tetragonal MnCo₄Ni₄ (I4/mmm, no. 139) by MEAM (force field) -> bulk modulus B0 195 GPa
orthorhombic TaNb₂WSe₈ (Pmm2, no. 25) by vdW-DF3-opt2 -> average DOS within approximately ±0.4 eV of the Fermi level 0.598 states/eV per atom
hexagonal Ti₃Ni₂Au₃ (P6̄2m, no. 189), Hg substituting for Au, 1 in every 9 substituted by r2SCAN -> substitutional energy 0.7 eV
trigonal Al₃BN₂P₂ (P3m1, no. 156), neutral vacant N site (next to 1 B), vs. pure elements, 32 atoms/cell by r²SCAN-L (remark: doubtful: it includes the strain energy of another functional's geometry) -> formation enthalpy 4.9 eV
cubic CaMgAl₄ (F4̄3m, no. 216), Sr substituting for Ca, 1 in every 8 substituted by OFR2 (remark: doubtful) -> average DOS within approximately ±0.4 eV of the Fermi level 0.520 states/eV per atom
Ta8CrCo15 (R-3m) by LDA -> average DOS within approximately ±0.4 eV of the Fermi level 1.378 states/eV per atom
B-type Gd₂O₃, As substituting for O (site 3 of 5), 1 in every 18 substituted by HSE06 -> calculated largest gap near EF 2.310 eV, calculated energy gap between occupied and unoccupied states 1.028 eV, net spin magnetic moment per cell 83 μB, maximum spin magnetic moment on a single atom 6.852 μB [experiment: Gd2O3 (C2/m): optical gap = 5.1 eV (roughly, at an unstated temperature, by electron energy-loss spectroscopy, on a thinned polycrystal)]
Cr₄Ru, (100) surface slab, approx. thickness: 10 Å, orientation: {210} (parent cubic basis), substitution: W for outermost Cr by LDA -> average DOS within approximately ±0.2 eV of the Fermi level 1.097 states/eV per atom
orthorhombic Co₂NiCuAl₄ (Pmm2, no. 25) by r²SCAN+SOC -> average DOS within approximately ±0.4 eV of the Fermi level 0.382 states/eV per atom
EuSe2 (Immm) by r2SCAN -> average DOS within approximately ±0.4 eV of the Fermi level 1.231 states/eV per atom, near-EF spin polarization 83.44 %, maximum spin magnetic moment on a single atom 6.219 μB
h-BaTiO₃, Ru substituting for Ti (site 1 of 2), 1 in every 6 substituted by mBEEF -> calculated largest gap near EF 0.345 eV, calculated energy gap between occupied and unoccupied states 0.000 eV [experiment: undoped BaTiO3 (tetragonal perovskite): band gap = 3.2 eV (approximate value)]
orthorhombic LaPtAl (Pnma, no. 62), (001) face, slab thickness = 15.6 Å by PBEsol -> average DOS within approximately ±0.2 eV of the Fermi level 0.730 states/eV per atom
rhombohedral SrCaNF (R3m, no. 160), (112̄0) face, slab thickness = 7.2 Å by r²SCAN+SOC -> electron affinity (EA) 1.6 eV
ZrS2I2 (C2/m) by r²SCAN+D3(BJ)-ATM (remark: doubtful) -> effective mass of electrons 1.61 m_0
rhombohedral HfZrIrW₃ (R3m, no. 160) by r²SCAN+D3(BJ) -> atomic volume 18 Å³/atom
Ca2MgAl3 (R-3m) by r2SCAN -> average DOS within approximately ±0.4 eV of the Fermi level 0.496 states/eV per atom
tetragonal V₃S₂ (I4/mmm, no. 139), ultrathin sheet, thickness 1 layer by rVV10 -> work function 4.5 eV
D023 ZrAl3 (I4/mmm), (100) surface, 8.0 Å film by LDA (remark: doubtful) -> average DOS within approximately ±0.2 eV of the Fermi level 0.511 states/eV per atom
hexagonal BaMg₆Ag₃Au (P6̄m2, no. 187) by PET-OMAD-S (machine-learned potential) -> θD^el 234.8 K
orthorhombic HgZnS₂ (Pmc2₁, no. 26) by r2SCAN -> calculated largest gap near EF 0.976 eV, calculated energy gap between occupied and unoccupied states 0.976 eV
monoclinic HfSn₄SSe₉ (Cm, no. 8), ultrathin sheet, N = 2 layers by rVV10 (remark: doubtful) -> E_vac − E_VBM 5.9 eV
rhombohedral BaCa₃Al₈ (R3m, no. 160), neutral Ba-on-Ca antisite defect (next to 12 Al, 3 Ba and 1 Ca), vs. pure elements, 48 atoms/cell by mBEEF (remark: doubtful: it includes the strain energy of another functional's geometry) -> formation enthalpy 0.3 eV
monoclinic MgZrTa₂O₈ (P2, no. 3), N substituting for O (site 2 of 4), 1 in every 16 substituted by HSE06 (remark: doubtful: differences from other cells or methods may come from unequal k-meshes, smearings or other settings) -> maximum spin magnetic moment on a single atom 0.676 μB
hexagonal LaNi₂In (P6₃/mmc, no. 194) by PBEsol (remark: without LO-TO splitting) -> top zone-centre optical mode 217 1/cm
orthorhombic Mg₂FeO₄ (Fddd, no. 70), neutral vacant Mg site, vs. pure elements, 28 atoms/cell by MS1 (remark: doubtful: it includes the strain energy of another functional's geometry) -> formation enthalpy 6.3 eV
zinc-blende ZnS (F4̄3m, no. 216), Pt substituting for Zn, 1 in every 16 substituted by AM05+U -> net spin magnetic moment per cell 1.998 μB, maximum spin magnetic moment on a single atom 0.882 μB
Li2TlAsI6 (R-3), (11-20) surface, 10.8 Å film by MS0 (remark: doubtful: it includes the strain energy of another functional's geometry) -> surface energy per unit area 0.1 J/m²
orthorhombic Sr₄RuGaO₈ (Cmmm, no. 65), neutral Sr self-interstitial, 28-atom supercell by PBE0-1/3 (remark: not the ground state) -> calculated energy gap between occupied and unoccupied states 3.548 eV, net spin magnetic moment per cell 4 μB, maximum spin magnetic moment on a single atom 1.300 μB
monoclinic K₃Na₃Sb₂ (Cm, no. 8) by r2SCAN -> calculated bandgap 0.9 eV
orthorhombic MoNiP (Pnma, no. 62) by PBEsol (remark: without LO-TO splitting) -> top zone-centre optical mode 407 1/cm
cubic NpAl₃ (Pm3̄m, no. 221), La substituting for Np, 1 in every 8 substituted by PBEsol (remark: doubtful: the moment doesn't fit the electron count, so bands are partly filled on this k-mesh) -> net spin magnetic moment per cell 4.718 μB, maximum spin magnetic moment on a single atom 3.564 μB
C49-TiSi₂, Cd substituting for Si (12-fold site), 1 in every 20 substituted by PBEsol -> substitutional energy 1.6 eV